Computed values

ordered AlAs$_{0.75}$Sb$_{0.25}$ in No. 38 / PBEsol / theoretical smallest direct gap: 0.686 eV
beta-Ge$_{3}$N$_{4}$ in No. 176, relaxed from P63 / HSE06 / theoretical smallest direct gap: 3.368 eV
Sr$_{2}$Hf$_{2}$O$_{5}$Te in No. 97, pressure: 4 GPa / HSE06@PBE / theoretical smallest direct gap: 2.913 eV
InSbI$_{6}$ in No. 146 / HSE06@PBE / theoretical smallest direct gap: 2.292 eV
Cs$_{2}$Se in No. 43 / r2SCAN / theoretical smallest direct gap: 2.528 eV
Mo2SSe3 in P-6m2, -1.5% biaxial strain in the (0001) plane, other dimensions held / HSE06@PBE / theoretical smallest direct gap: 1.710 eV
Al$_{3}$As$_{2}$Sb in No. 156, lattice parameters set to Ga$_{3}$As$_{2}$Sb values / HSE06 / theoretical smallest direct gap: 1.244 eV
rutile SnO$_{2}$ / LDA / theoretical smallest direct gap: 1.088 eV [experiment: band gap 3.7 eV (n-type)]
ZnCd$_{2}$WN$_{4}$ in No. 7, (001)-plane biaxial strain: -1.5% / PBE0@PBE / theoretical smallest direct gap: 3.561 eV
Si$_{2}$GeO$_{6}$ in No. 21, (001)-plane biaxial strain: +2% / mBJ / theoretical smallest direct gap: 7.466 eV
ordered In$_{0.5}$Ga$_{1.5}$O$_{3}$ in No. 146, -2.4% biaxial strain parallel to (0001), zero out-of-plane strain / PBE0@PBE / theoretical smallest direct gap: 5.085 eV [experiment: In0.5Ga1.5O3 (alloy, monoclinic beta-Ga2O3 type (dominant), C2/m): band gap 4.55 eV (film)]
Pb$_{6}$S$_{5}$Se in No. 12 / PBEsol (remark: doubtful: the gap is so narrow that the bands may be crossed or inverted) / theoretical smallest direct gap: 0.068 eV
zinc-blende GaP in F-43m, +2.4% biaxial strain in the (001) plane, other dimensions held / HSE06@PBE / theoretical smallest direct gap: 1.918 eV [experiment: unstrained GaP (F-43m): smallest direct gap 2.78 eV (298 K, at zone centre)]
PbCdSSe in No. 25, lattice parameters set to HgCdSSe values / HSEsol / theoretical smallest direct gap: 1.575 eV
AlB$_{5}$N$_{6}$ in No. 155 / PBE+D3(BJ) / theoretical smallest direct gap: 3.768 eV
LaBiGa$_{2}$O$_{6}$ in No. 123, pressure: 3 GPa / LDA / theoretical smallest direct gap: 2.725 eV